Calculated properties

Measurements on Fe (Im-3m) find a work function of 4.67 eV ((001) face). PBEsol gives the (001) iron surface (Fm-3m) (d_slab = 3.4 Å) a work function of 4.8 eV.
PBEsol predicts that the (100) AlNO4 surface (P21) (d_slab = 7.8 Å) has a calculated band gap of 2.2 eV.
HSE06 predicts that an atomically thin sheet of Bi3SbTe6 (Cm) (N = 2 layers) has a calculated smallest direct gap of 0.818 eV.
MEAM (force field) predicts that the Co-Cu compound CoCu (P-3m1) has an elastic constant C44 of 51.61 GPa, a Poisson's ratio (Hill average) of 0.335, a longitudinal speed of sound in a polycrystal of 5.458 km/s, a transverse speed of sound in a polycrystal of 2.716 km/s and an elastic Debye temperature of 402.3 K.
LDA gives the (100) CsCNS surface (Pnma) (d_slab = 15.9 Å) an electron affinity of 1.7 eV.
PBE gives Ti3HfS2O6 (C2/m) (remark: doubtful) a mean electron mass of 0.32 m_e.
PBEsol+D3(BJ) predicts that the (11-20) surface of Cd3SSeTe (P3m1) (8.8 Å film) has an electron affinity of 4.3 eV.
When GaN (P63mc) is measured, the ionisation energy is 7.5 eV (p-type; sum of electron affinity and band gap). r2SCAN predicts that the (110) zincblende gallium(III) nitride surface (d_slab = 9.5 Å) has an ionization energy of 6.1 eV.